Relaxed structures from a DFT study of interstitial Ru in NbO2 (I41/a)

They can include metastable forms and reference structures, such as a clean host or a free molecule. Learned potentials proposed many of the starting structures, and made any amorphous part.

A periodic cell (Nb32O64Ru, charge +2), relaxed in r2SCAN with forces of up to 0.22 eV/Å left:
97
Lattice="-6.8629 -6.8629 -2.9952 -6.8629 6.8629 -2.9952 0 0 -11.981" pbc="T T T"
Nb -11.852 -1.33 -16.609
O -12.056 0.526 -16.501
O -10.214 1.617 -15.058
O -10.597 -1.607 -14.958
Nb -8.641 -1.39 -15.005
O -7.001 -5.026 -14.937
O -7.009 1.862 -14.816
O -6.61 5.003 -14.794
Nb -5.109 -1.81 -13.665
Nb -8.691 1.414 -13.692
Nb -8.563 -4.987 -13.601
O -8.839 3.57 -13.586
O -8.589 -3.052 -13.47
O -12.063 0.147 -13.498
O -5.131 0.262 -13.509
O -4.797 3.319 -13.532
Ru -6.82 3.418 -13.425
O -5.117 -3.75 -13.241
O -8.625 -0.48 -13.235
Nb -5.173 1.765 -12.213
Nb -8.528 5.083 -12.21
Nb -1.908 -1.677 -12.051
O -7.237 1.871 -12.087
O -6.45 4.964 -12.071
O -7.221 -5.099 -11.998
O -10.479 -1.868 -11.99
O -6.531 -1.77 -12.021
O -9.958 1.638 -12.032
O -3.174 1.695 -11.983
O -3.797 -1.649 -11.927
Nb -11.896 1.651 -11.878
Nb -5.303 -5.137 -11.683
Nb -8.431 -1.811 -11.7
O -5.246 0.366 -10.727
O -1.625 -0.25 -10.489
O -8.587 -0.24 -10.511
O -12.031 0.109 -10.489
O -5.129 2.982 -10.514
O -8.6 3.796 -10.504
O -5.138 -3.673 -10.395
O -8.63 -3.268 -10.399
Nb -5.182 -1.593 -10.292
Nb -8.655 1.848 -10.349
Nb -5.104 4.944 -10.327
O -7.019 -5.221 -9.087
O -6.775 -1.73 -9.093
O -10.708 -1.704 -8.997
O -3.593 -1.691 -8.954
Nb -5.073 1.337 -8.979
O -3.151 1.602 -9.014
O -7.088 1.698 -9.048
O -6.669 5.095 -9.044
Nb -8.742 -1.716 -8.889
O -10.105 1.725 -8.893
Nb -5.195 -1.59 -7.678
O -1.598 -0.415 -7.725
Nb -8.563 1.915 -7.6
Nb -5.165 4.902 -7.638
O -5.167 -3.651 -7.535
O -8.651 -3.284 -7.535
O -8.553 -0.177 -7.513
O -5.204 2.96 -7.536
O -8.558 3.86 -7.534
Nb -12.016 -1.478 -7.37
O -12.059 0.452 -7.431
O -5.275 0.361 -7.266
Nb -1.768 1.54 -7.309
Nb -8.395 -1.744 -6.259
Nb -5.259 -5.191 -6.237
O -7.183 -5.104 -6.003
O -6.499 -1.744 -5.953
O -10.446 -1.596 -6.022
O -3.748 -1.614 -6.036
Nb -1.83 -1.401 -5.984
O -3.349 1.694 -6.036
O -9.954 1.801 -5.964
O -7.243 1.792 -5.981
O -6.489 5.084 -5.989
Nb -5.287 1.782 -5.732
Nb -8.44 5.139 -5.721
O -5.115 -3.755 -4.729
O -8.566 -0.365 -4.74
Nb -1.702 1.555 -4.727
O -8.581 -3.005 -4.494
Nb -8.503 -4.941 -4.363
O -5.25 0.248 -4.43
O -5.145 3.294 -4.402
O -8.535 3.625 -4.402
Nb -5.117 -1.812 -4.306
O -1.583 -0.382 -4.296
Nb -8.587 1.57 -4.29
O -3.518 -1.672 -3.061
Nb -4.895 1.749 -3.052
Nb -5.011 -4.706 -2.998
O -6.702 -1.649 -2.962
O -2.994 1.642 -2.972
O -1.549 -0.169 -1.443

A periodic cell (Nb32O64Ru, charge +4), relaxed in r2SCAN with forces of up to 0.21 eV/Å left:
97
Lattice="-6.8629 -6.8629 -2.9952 -6.8629 6.8629 -2.9952 0 0 -11.981" pbc="T T T"
O -12.023 0.136 -16.444
O -10.626 -1.724 -14.983
O -7.041 1.739 -14.98
O -10.137 1.665 -14.921
Nb -8.692 -1.699 -14.805
Nb -8.515 -5.162 -13.664
Nb -8.566 1.847 -13.69
Nb -5.094 -1.604 -13.581
Nb -5.139 4.996 -13.601
O -8.574 3.821 -13.457
O -5.139 -3.595 -13.4
O -8.51 -3.221 -13.355
O -8.574 -0.135 -13.414
O -5.125 0.366 -13.444
O -5.102 3.019 -13.443
Nb -11.933 -1.684 -13.315
O -12.08 0.386 -13.325
Nb -5.296 -5.172 -12.164
Nb -1.826 -1.692 -12.188
Nb -8.407 -1.636 -12.099
Nb -8.423 5.262 -12.06
Ru -13.617 -0.092 -11.994
O -7.177 1.741 -12.046
O -3.189 1.696 -12.018
O -9.944 1.835 -12.022
O -7.237 -5.242 -11.914
O -10.443 -1.719 -11.856
O -6.464 -1.634 -11.912
O -3.745 -1.645 -11.904
Nb -5.274 1.718 -11.873
O -6.444 5.097 -11.884
O -5.149 -3.714 -10.675
O -8.59 3.711 -10.743
Nb -11.995 -1.701 -10.608
O -12.143 0.437 -10.619
O -8.588 -0.259 -10.524
O -1.573 -0.292 -10.547
O -5.101 0.366 -10.459
Nb -8.631 -4.978 -10.399
O -8.614 -3.088 -10.438
O -5.01 3.052 -10.444
Nb -5.095 -1.753 -10.267
Nb -8.566 1.714 -10.334
O -6.722 -1.648 -9.075
O -10.194 1.608 -9.102
O -6.982 1.728 -9.058
Nb -8.824 4.772 -9.059
O -7.043 -4.947 -9.002
Nb -4.913 -4.665 -8.974
O -10.68 -1.594 -8.996
O -3.048 1.607 -9.039
O -6.657 4.731 -9.007
Nb -8.708 -1.61 -8.868
O -3.51 -1.503 -8.847
Nb -5.011 1.669 -8.782
Nb -5.183 -1.782 -7.678
Nb -8.59 1.817 -7.712
O -8.704 -3.236 -7.634
O -5.209 0.257 -7.455
O -5.082 3.116 -7.474
O -8.649 -0.156 -7.42
O -12.061 0.286 -7.414
O -8.636 3.779 -7.352
O -5.188 -3.733 -7.254
Nb -12.008 -1.697 -7.305
O -1.459 -0.411 -7.338
Nb -8.436 -1.726 -6.174
O -7.25 -5.179 -6.104
O -3.299 1.598 -6.145
O -9.965 1.737 -6.061
O -7.229 1.725 -6.072
O -3.816 -1.787 -5.991
O -6.477 5.228 -6.017
Nb -5.287 -5.255 -5.865
O -6.531 -1.752 -5.948
O -10.482 -1.75 -5.927
Nb -11.88 1.709 -5.785
Nb -5.297 1.675 -5.831
Nb -8.424 5.165 -5.814
O -1.541 -0.422 -4.718
Nb -1.811 1.641 -4.628
O -8.567 3.611 -4.553
O -5.148 -3.803 -4.524
O -8.581 -3.044 -4.515
O -8.563 -0.354 -4.518
O -5.185 0.147 -4.525
O -5.138 3.215 -4.539
Nb -8.56 -4.971 -4.367
Nb -8.611 1.572 -4.413
Nb -5.165 -1.83 -4.294
Nb -5.033 1.679 -3.154
O -7.003 -5.092 -3.118
O -3.587 -1.605 -3.074
O -6.669 -1.699 -2.973
O -3.083 1.686 -2.981
O -6.675 5.075 -2.919
O -1.671 -0.146 -1.537

A periodic cell (Nb32O64Ru), relaxed in r2SCAN with forces of up to 0.10 eV/Å left:
97
Lattice="-6.8629 -6.8629 -2.9952 -6.8629 6.8629 -2.9952 0 0 -11.981" pbc="T T T"
Nb -11.87 -1.354 -16.557
O -12.035 0.525 -16.5
O -10.175 1.677 -15.135
O -7.035 -5.094 -15.013
O -10.616 -1.608 -14.934
Nb -8.666 -1.763 -14.798
O -6.611 4.983 -14.737
Nb -8.598 1.668 -13.84
Nb -5.128 -1.844 -13.67
O -5.178 0.183 -13.519
O -4.759 3.28 -13.483
O -8.574 -3.306 -13.405
O -8.529 -0.232 -13.383
O -12.008 0.223 -13.395
O -8.757 3.708 -13.393
Ru -6.758 3.407 -13.285
O -5.184 -3.777 -13.234
Nb -5.204 1.692 -12.222
Nb -8.416 -1.77 -12.106
Nb -1.859 -1.738 -12.11
O -9.933 1.671 -12.089
O -7.195 -5.17 -11.982
O -3.767 -1.696 -11.96
O -7.236 1.853 -12.01
O -10.387 -1.683 -11.864
O -6.469 -1.71 -11.938
O -3.213 1.621 -11.941
Nb -11.86 1.733 -11.884
O -6.46 5.255 -11.945
Nb -8.469 5.104 -11.776
Nb -5.29 -5.127 -11.665
O -5.109 3.083 -10.696
Nb -1.683 1.538 -10.639
O -8.581 -3.117 -10.474
O -12.063 0.173 -10.535
O -5.173 0.431 -10.486
O -5.132 -3.632 -10.425
O -8.527 -0.365 -10.441
O -1.671 -0.399 -10.432
Nb -8.623 1.549 -10.431
O -8.647 3.614 -10.421
Nb -8.625 -5.061 -10.291
Nb -5.147 -1.491 -10.332
Nb -5.089 5.024 -10.24
O -6.681 -1.706 -9.056
O -7.047 1.756 -9.088
O -7.053 -5.147 -9.027
O -10.652 -1.703 -8.95
O -3.642 -1.625 -8.967
O -10.146 1.657 -9.006
O -3.137 1.733 -9.019
Nb -5.034 2.075 -8.968
O -6.719 5.107 -8.991
Nb -8.701 -1.763 -8.804
Nb -8.597 1.839 -7.748
Nb -5.135 4.983 -7.659
Nb -5.179 -1.497 -7.609
O -1.742 -0.179 -7.57
O -5.21 -3.606 -7.488
O -8.566 -0.183 -7.467
O -12.086 0.4 -7.48
O -5.204 0.429 -7.483
O -8.565 3.764 -7.467
O -8.565 -3.298 -7.413
Nb -12.044 -1.515 -7.342
O -5.158 3.031 -7.24
Nb -5.319 -5.175 -6.238
Nb -8.413 -1.731 -6.15
Nb -1.845 -1.672 -6.076
O -7.241 1.681 -6.092
O -10.026 1.753 -6.126
O -7.237 -5.172 -5.971
O -10.493 -1.668 -6.027
O -3.794 -1.685 -6.018
O -3.314 1.708 -5.987
O -6.479 5.139 -6.01
O -6.496 -1.652 -5.923
Nb -8.414 5.095 -5.755
Nb -5.33 1.675 -5.685
O -5.155 -3.785 -4.73
Nb -1.756 1.544 -4.639
O -8.606 -3.093 -4.503
O -8.755 -0.448 -4.522
Nb -8.655 1.491 -4.529
Nb -8.613 -5.03 -4.379
O -1.673 -0.381 -4.399
O -5.031 0.191 -4.427
O -5.242 3.226 -4.44
O -8.499 3.535 -4.384
Nb -5.108 -1.838 -4.284
O -7.121 1.246 -3.244
O -6.717 -1.727 -3.061
Nb -5.067 -4.729 -2.99
O -3.515 -1.762 -3.005
O -3.108 1.653 -2.994
Nb -5.143 1.752 -2.945
O -1.602 -0.205 -1.455

A periodic cell (Nb32O64Ru, charge +1, atomic moments summing to 0.9 μB), relaxed in r2SCAN with forces of up to 0.22 eV/Å left:
97
Lattice="-6.8629 -6.8629 -2.9952 -6.8629 6.8629 -2.9952 0 0 -11.981" pbc="T T T"
Nb -11.848 -1.331 -16.617
O -12.067 0.53 -16.503
O -10.233 1.612 -15.062
Nb -8.639 -1.391 -15.008
O -7.002 -5.024 -14.942
O -10.592 -1.574 -14.946
O -7.035 1.862 -14.846
O -6.6 5.011 -14.812
Nb -5.105 -1.807 -13.663
Nb -8.703 1.412 -13.695
Nb -8.569 -4.995 -13.611
O -8.858 3.546 -13.581
O -8.597 -3.053 -13.472
O -12.078 0.152 -13.495
O -5.135 0.232 -13.507
O -4.786 3.359 -13.504
Ru -6.826 3.423 -13.447
O -5.126 -3.754 -13.245
O -8.616 -0.482 -13.236
Nb -5.172 1.768 -12.221
Nb -8.518 5.077 -12.216
O -7.256 1.861 -12.105
O -6.431 4.969 -12.082
O -7.238 -5.091 -11.998
O -10.479 -1.86 -11.988
O -6.532 -1.778 -12.019
Nb -1.902 -1.686 -12.027
O -9.963 1.628 -12.022
O -3.166 1.683 -12.014
O -3.795 -1.655 -11.923
Nb -11.905 1.652 -11.891
Nb -5.317 -5.139 -11.688
Nb -8.432 -1.814 -11.702
O -5.249 0.369 -10.72
O -8.584 -0.244 -10.51
O -1.625 -0.239 -10.49
O -12.031 0.109 -10.494
O -5.135 2.99 -10.505
O -8.598 3.797 -10.503
O -5.147 -3.673 -10.398
O -8.635 -3.27 -10.399
Nb -8.645 1.852 -10.356
Nb -5.182 -1.586 -10.292
Nb -5.104 4.935 -10.331
O -7.029 -5.219 -9.085
O -6.774 -1.735 -9.092
O -10.703 -1.706 -9.004
O -3.596 -1.691 -8.976
Nb -5.077 1.333 -8.969
O -3.157 1.612 -9.014
O -7.082 1.703 -9.05
O -6.668 5.094 -9.041
Nb -8.736 -1.716 -8.89
O -10.102 1.719 -8.904
Nb -5.189 -1.582 -7.68
O -1.588 -0.412 -7.728
Nb -8.564 1.918 -7.605
Nb -5.165 4.895 -7.64
O -5.165 -3.649 -7.541
O -8.64 -3.285 -7.536
O -8.543 -0.173 -7.519
O -5.205 2.958 -7.516
O -8.557 3.86 -7.534
Nb -12.002 -1.479 -7.371
O -12.059 0.453 -7.439
Nb -1.782 1.535 -7.306
O -5.269 0.367 -7.247
Nb -8.387 -1.743 -6.264
Nb -5.253 -5.19 -6.246
O -7.179 -5.109 -6.011
O -6.491 -1.739 -5.951
O -10.43 -1.585 -6.024
O -3.74 -1.617 -6.039
Nb -1.826 -1.393 -5.99
O -3.36 1.702 -6.019
O -9.958 1.797 -5.973
O -7.24 1.796 -5.98
O -6.489 5.08 -5.988
Nb -5.295 1.779 -5.69
Nb -8.439 5.14 -5.71
O -5.108 -3.756 -4.737
O -8.551 -0.363 -4.743
Nb -1.709 1.55 -4.721
O -8.577 -3 -4.5
Nb -8.501 -4.941 -4.375
O -5.213 0.244 -4.409
O -5.129 3.297 -4.376
O -8.541 3.623 -4.4
Nb -5.112 -1.811 -4.305
O -1.58 -0.388 -4.293
Nb -8.608 1.566 -4.289
O -3.511 -1.683 -3.06
Nb -5.015 -4.706 -3.002
O -6.698 -1.657 -2.961
O -2.989 1.646 -2.981
Nb -4.914 1.753 -2.98
O -1.555 -0.173 -1.432

A periodic cell (Nb32O64Ru, charge +3, atomic moments summing to 0.9 μB), relaxed in r2SCAN with forces of up to 0.21 eV/Å left:
97
Lattice="-6.8629 -6.8629 -2.9952 -6.8629 6.8629 -2.9952 0 0 -11.981" pbc="T T T"
Nb -11.854 -1.334 -16.604
O -12.09 0.528 -16.51
O -10.222 1.62 -15.06
Nb -8.642 -1.388 -15.018
O -7.092 -4.992 -14.946
O -10.598 -1.587 -14.95
O -7.009 1.832 -14.832
O -6.607 4.982 -14.783
Nb -5.107 -1.807 -13.658
Nb -8.689 1.412 -13.694
O -8.805 3.564 -13.578
Nb -8.583 -4.974 -13.517
O -8.6 -3.054 -13.475
O -12.079 0.151 -13.501
O -5.098 0.265 -13.489
O -4.757 3.324 -13.516
Ru -6.786 3.387 -13.427
O -5.152 -3.756 -13.246
O -8.623 -0.481 -13.245
Nb -5.138 1.775 -12.193
Nb -8.535 5.094 -12.219
Nb -1.905 -1.682 -12.053
O -7.212 1.846 -12.092
O -6.458 4.941 -12.071
O -7.24 -5.099 -11.997
O -10.48 -1.86 -11.993
O -6.532 -1.761 -12.013
O -9.956 1.641 -12.041
O -3.079 1.697 -12.025
O -3.793 -1.674 -11.92
Nb -11.897 1.648 -11.88
Nb -5.29 -5.134 -11.686
Nb -8.434 -1.793 -11.694
O -5.2 0.37 -10.715
O -8.594 -0.229 -10.504
O -1.623 -0.244 -10.5
O -12.036 0.109 -10.488
O -5.101 2.981 -10.513
O -8.598 3.795 -10.504
O -5.143 -3.676 -10.396
O -8.634 -3.268 -10.409
Nb -8.655 1.856 -10.367
Nb -5.179 -1.593 -10.29
Nb -5.107 4.952 -10.324
O -7.027 -5.216 -9.075
O -6.776 -1.729 -9.097
O -7.082 1.701 -9.061
O -10.714 -1.698 -8.988
Nb -5.099 1.338 -8.962
O -3.144 1.609 -9.028
O -6.669 5.088 -9.039
Nb -8.743 -1.72 -8.898
O -3.592 -1.692 -8.942
O -10.098 1.737 -8.881
Nb -5.2 -1.596 -7.672
O -1.599 -0.413 -7.726
Nb -8.551 1.915 -7.595
Nb -5.165 4.899 -7.633
O -5.174 -3.656 -7.53
O -8.656 -3.282 -7.534
O -8.557 -0.173 -7.524
O -5.199 2.955 -7.532
O -8.554 3.855 -7.54
Nb -12.024 -1.485 -7.368
O -12.085 0.455 -7.423
O -5.271 0.357 -7.253
Nb -1.772 1.542 -7.31
Nb -8.399 -1.735 -6.268
Nb -5.213 -5.194 -6.236
O -7.186 -5.109 -6.029
O -6.506 -1.739 -5.951
O -10.451 -1.585 -6.022
O -3.751 -1.628 -6.028
Nb -1.834 -1.407 -5.988
O -3.351 1.697 -6.035
O -9.977 1.826 -5.973
O -7.243 1.789 -5.983
O -6.49 5.084 -5.992
Nb -5.286 1.778 -5.719
Nb -8.444 5.139 -5.726
O -5.164 -3.764 -4.717
O -8.571 -0.357 -4.747
Nb -1.711 1.552 -4.735
Nb -8.47 -4.94 -4.47
O -8.579 -3.005 -4.492
O -5.233 0.25 -4.418
O -5.145 3.292 -4.394
O -8.53 3.624 -4.411
Nb -5.123 -1.814 -4.303
O -1.59 -0.383 -4.302
Nb -8.596 1.576 -4.295
O -3.52 -1.678 -3.063
Nb -5.028 -4.73 -2.995
O -2.991 1.645 -2.972
Nb -4.923 1.756 -3.025
O -6.701 -1.643 -2.947
O -1.537 -0.172 -1.431

A periodic cell (Nb32O64Ru, charge +6), relaxed in r2SCAN with forces of up to 0.20 eV/Å left:
97
Lattice="-6.8629 -6.8629 -2.9952 -6.8629 6.8629 -2.9952 0 0 -11.981" pbc="T T T"
O -12.1 0.122 -16.414
O -10.626 -1.67 -15.185
O -10.144 1.767 -14.93
O -7.062 1.83 -14.879
Nb -8.679 -1.614 -14.762
Nb -5.205 5.04 -13.71
O -5.064 -3.581 -13.608
O -8.489 -3.249 -13.551
Nb -8.62 1.862 -13.602
Nb -8.424 -5.165 -13.456
Nb -11.572 -1.414 -13.479
O -5.103 0.365 -13.504
Nb -5.03 -1.62 -13.434
O -11.86 0.449 -13.439
O -5.078 3.059 -13.438
O -8.583 3.854 -13.396
O -8.511 -0.051 -13.309
Nb -1.889 -1.742 -12.25
Nb -5.293 -5.12 -12.229
Nb -8.549 -1.703 -12.156
O -6.51 -1.68 -11.993
Nb -5.104 1.742 -11.953
O -3.076 1.584 -11.942
O -7.196 1.856 -11.948
O -6.417 5.15 -11.868
O -7.229 -5.305 -11.814
O -10.566 -1.582 -11.755
O -3.798 -1.648 -11.795
O -9.931 1.809 -11.834
O -5.185 -3.719 -10.667
O -8.644 -3.124 -10.618
O -1.581 -0.334 -10.597
O -12.066 0.338 -10.566
Ru -6.599 3.285 -10.603
O -5.211 0.34 -10.495
O -4.617 3.119 -10.465
O -8.56 3.795 -10.476
O -8.527 -0.409 -10.43
Nb -8.552 1.48 -10.372
Nb -8.606 -5.062 -10.301
Nb -5.188 -1.757 -10.264
O -6.331 4.846 -9.183
O -10.714 -1.829 -9.082
Nb -1.584 -1.537 -9.09
Nb -5.04 -4.842 -9.022
O -6.781 -1.838 -8.964
O -3.046 1.579 -8.98
O -9.964 1.676 -8.982
Nb -5.145 1.717 -8.951
O -6.999 -5.034 -8.939
Nb -8.721 -1.982 -8.899
O -3.558 -1.586 -8.942
O -7.292 1.381 -8.708
Nb -5.159 -1.735 -7.683
O -11.967 0.281 -7.558
O -8.588 3.69 -7.57
O -8.786 -0.409 -7.542
O -5.21 0.269 -7.496
O -5.216 3.079 -7.539
Nb -5.276 5.14 -7.472
O -1.619 -0.405 -7.398
Nb -8.684 1.671 -7.364
O -5.072 -3.72 -7.274
O -8.618 -3.204 -7.24
O -3.316 1.605 -6.058
O -6.613 5.186 -6.058
Nb -5.298 -5.253 -6.045
O -7.21 -5.166 -6
O -10.546 -1.765 -6.018
Nb -8.516 -1.66 -5.993
O -6.552 -1.717 -6.011
O -3.815 -1.69 -5.96
O -7.275 1.655 -5.999
Nb -1.965 -1.723 -5.925
O -10.037 1.546 -5.93
Nb -5.267 1.63 -5.879
Nb -1.746 1.715 -4.687
O -1.613 -0.324 -4.578
O -5.203 3.2 -4.641
O -8.628 3.57 -4.637
O -5.137 -3.83 -4.525
O -8.531 -0.322 -4.484
O -5.244 0.164 -4.494
Nb -8.663 -5.015 -4.449
O -8.575 -3.045 -4.442
Nb -5.337 -1.89 -4.371
Nb -5.214 5.174 -4.37
Nb -8.6 1.641 -4.276
O -7.15 -5.2 -3.217
O -3.764 -1.667 -3.227
Nb -5.081 1.721 -3.177
O -3.121 1.716 -3.007
O -6.756 5.047 -3.026
O -6.615 -1.67 -2.903
Nb -1.827 -1.719 -2.892
Nb -5.215 -5.215 -2.843
O -1.74 -0.182 -1.569

A periodic cell (Nb32O64Ru, charge +5, atomic moments summing to 1 μB), relaxed in r2SCAN with forces of up to 0.17 eV/Å left:
97
Lattice="-6.8629 -6.8629 -2.9952 -6.8629 6.8629 -2.9952 0 0 -11.981" pbc="T T T"
O -11.972 0.114 -16.435
Nb -11.973 1.675 -15.165
O -6.94 -5.072 -14.969
Nb -8.669 -1.976 -15.001
O -7.056 1.708 -15.047
O -10.612 -1.798 -14.885
O -6.656 5.099 -14.88
O -6.671 -1.779 -14.84
O -10.025 1.649 -14.83
Nb -8.462 1.817 -13.65
Nb -8.524 -4.969 -13.609
Nb -5.059 -1.614 -13.581
O -8.583 -0.28 -13.553
Nb -5.123 4.977 -13.594
O -5.133 0.355 -13.468
O -5.14 3.005 -13.461
O -8.531 3.792 -13.457
O -5.028 -3.594 -13.382
Nb -12.009 -1.703 -13.371
O -12.113 0.382 -13.33
O -8.586 -3.019 -13.21
Nb -1.829 -1.674 -12.128
O -7.136 -5.21 -11.959
Nb -8.404 -1.413 -12.008
O -7.203 1.652 -12.024
O -3.22 1.701 -11.985
O -9.962 1.83 -12.047
O -10.556 -1.638 -11.944
O -6.492 -1.595 -11.947
O -3.751 -1.63 -11.868
Nb -5.219 1.675 -11.888
O -6.461 5.111 -11.923
O -8.6 3.781 -10.755
O -5.207 -3.731 -10.667
Nb -8.55 -4.899 -10.617
Nb -12.024 -1.69 -10.552
O -12.179 0.439 -10.622
O -8.629 -3.025 -10.539
O -8.646 -0.232 -10.482
O -1.601 -0.187 -10.547
O -5.056 3.038 -10.458
O -5.124 0.354 -10.438
Nb -5.117 -1.764 -10.267
Nb -8.608 1.846 -10.321
O -6.748 -1.695 -9.1
Nb -1.6 -1.531 -9.143
O -10.214 1.645 -9.07
O -6.993 1.741 -9.11
O -7.217 -5.029 -9.03
Nb -4.946 -4.711 -8.987
O -10.695 -1.592 -9.023
O -3.083 1.621 -9.02
O -6.636 4.696 -8.986
Nb -8.833 4.759 -9.037
Ru -6.772 6.729 -9.01
Nb -8.719 -1.656 -8.856
O -3.532 -1.527 -8.881
Nb -5.077 1.666 -8.769
Nb -5.205 -1.797 -7.676
Nb -8.553 1.87 -7.721
O -8.722 -3.275 -7.586
O -8.586 -0.134 -7.527
O -5.046 3.141 -7.465
O -1.436 -0.433 -7.385
O -5.204 0.227 -7.449
O -12.063 0.296 -7.421
O -5.234 -3.761 -7.283
Nb -12.007 -1.698 -7.295
O -8.591 3.815 -7.311
Nb -8.448 -1.689 -6.242
O -3.089 1.558 -6.239
O -7.297 -5.188 -6.085
O -9.901 1.704 -6.137
O -6.544 -1.763 -5.961
O -3.827 -1.831 -5.993
O -7.165 1.726 -6.018
O -6.5 5.232 -6.004
Nb -5.331 -5.251 -5.862
O -10.468 -1.719 -5.919
Nb -11.833 1.698 -5.778
Nb -5.129 1.67 -5.843
Nb -8.469 5.174 -5.759
O -8.568 -3.062 -4.684
O -1.542 -0.389 -4.7
O -5.172 -3.811 -4.524
O -5.218 0.108 -4.54
Nb -8.598 1.541 -4.52
Nb -2.025 1.623 -4.47
O -5.13 3.254 -4.549
O -8.615 3.612 -4.462
O -8.581 -0.401 -4.432
Nb -5.199 -1.828 -4.308
Nb -8.515 -4.987 -4.24
Nb -5.005 1.676 -3.213
O -3.587 -1.592 -3.105
O -3.056 1.649 -2.793
O -1.616 -0.139 -1.46

A periodic cell (Nb32O64Ru, charge +6), relaxed in HSE06 with forces of up to 0.10 eV/Å left:
97
Lattice="-6.8629 -6.8629 -2.9952 -6.8629 6.8629 -2.9952 0 0 -11.981" pbc="T T T"
O -12.046 0.15 -16.467
O -10.666 -1.695 -15.159
O -10.125 1.763 -14.935
O -7.071 1.789 -14.931
Nb -8.728 -1.659 -14.747
Nb -5.191 5.023 -13.715
Nb -8.548 -5.152 -13.617
Nb -5.169 -1.603 -13.572
Nb -8.601 1.837 -13.649
O -5.148 -3.626 -13.498
Nb -11.56 -1.384 -13.462
O -5.183 0.353 -13.476
O -5.112 3.044 -13.465
O -8.555 -3.261 -13.445
O -11.852 0.438 -13.436
O -8.573 3.834 -13.387
O -8.545 -0.052 -13.349
Nb -5.3 -5.148 -12.215
Nb -8.542 -1.68 -12.162
Nb -1.903 -1.739 -12.194
O -6.554 -1.694 -11.998
O -3.167 1.549 -11.994
Nb -5.167 1.742 -11.968
O -7.215 -5.245 -11.924
O -3.792 -1.683 -11.91
O -7.232 1.876 -11.933
O -6.456 5.177 -11.915
O -9.969 1.825 -11.839
O -10.554 -1.557 -11.742
O -5.167 -3.764 -10.642
Ru -6.574 3.289 -10.6
O -8.627 -3.129 -10.506
O -1.631 -0.349 -10.526
O -12.04 0.363 -10.489
O -5.211 0.366 -10.481
O -4.631 3.043 -10.49
Nb -8.597 -4.975 -10.394
O -8.556 -0.316 -10.443
Nb -8.583 1.524 -10.37
O -8.539 3.814 -10.436
Nb -5.179 -1.824 -10.299
O -6.21 4.83 -9.175
O -10.691 -1.811 -9.063
Nb -1.581 -1.57 -9.091
O -7.04 -5.122 -9.001
Nb -5.052 -4.823 -8.96
O -6.772 -1.754 -9.041
O -3.585 -1.641 -8.962
O -3.066 1.588 -8.979
O -9.905 1.746 -8.956
Nb -5.116 1.68 -8.974
Nb -8.685 -1.758 -8.77
O -7.334 1.446 -8.715
Nb -5.195 -1.75 -7.714
O -8.562 3.782 -7.565
O -11.972 0.299 -7.55
O -5.212 0.275 -7.518
O -5.175 3.049 -7.535
Nb -5.196 5.06 -7.478
O -8.645 -3.286 -7.382
O -1.643 -0.466 -7.418
O -8.776 -0.264 -7.447
Nb -8.62 1.776 -7.36
O -5.14 -3.717 -7.245
Nb -8.459 -1.731 -6.09
O -3.256 1.611 -6.091
O -6.55 5.183 -6.094
Nb -5.346 -5.256 -6.028
O -7.211 -5.186 -6.018
O -10.559 -1.781 -5.996
O -6.576 -1.738 -5.973
O -3.836 -1.716 -5.99
Nb -2.03 -1.708 -5.969
O -10.009 1.679 -5.966
O -7.235 1.706 -5.988
Nb -5.229 1.626 -5.846
Nb -11.995 1.685 -5.827
Nb -8.581 5.135 -5.819
Nb -1.742 1.654 -4.71
O -1.671 -0.378 -4.592
O -5.184 3.188 -4.594
O -8.599 3.606 -4.571
O -5.153 -3.818 -4.513
O -8.623 -3.102 -4.455
O -8.6 -0.325 -4.488
O -5.206 0.141 -4.528
Nb -8.607 -4.992 -4.366
Nb -5.19 5.18 -4.359
Nb -5.247 -1.889 -4.285
Nb -8.603 1.563 -4.28
Nb -5.025 1.681 -3.192
O -7.066 -5.211 -3.144
O -3.654 -1.709 -3.102
O -3.125 1.665 -3.006
O -6.716 5.08 -3.011
O -6.7 -1.7 -2.935
O -1.703 -0.232 -1.541
